{"compound": "Al4InPAs4", "space_group": "R3m", "system": "[0001] axis strained uniaxially by +1.5%", "method": "SevenNet-l3i5 (machine-learned potential)", "E_strained − E_unstrained [meV atom⁻¹]": 1.651, "uniaxial stress (tension positive) [GPa]": 1.457}
{"compound": "rock-salt sodium bromide", "space_group": "Fm-3m", "system": "at a pressure of 3 GPa", "method": "PBEsol+D3(BJ)", "average volume per atom [Å³/atom]": 22.4, "measured": "NaBr (Fm-3m) at ambient pressure: volume 26.64 Å³/atom (diffraction)"}
{"compound": "intermetallic IrRu3", "space_group": "Pmmm", "method": "HSE06", "formation energy [eV/atom]": 0.05}
{"compound": "cobalt disilicide (CoSi2)", "space_group": "I4/mcm", "method": "SevenNet-0 (machine-learned potential)", "remark": "without LO-TO splitting", "top zone-centre optical mode [cm-1]": 304}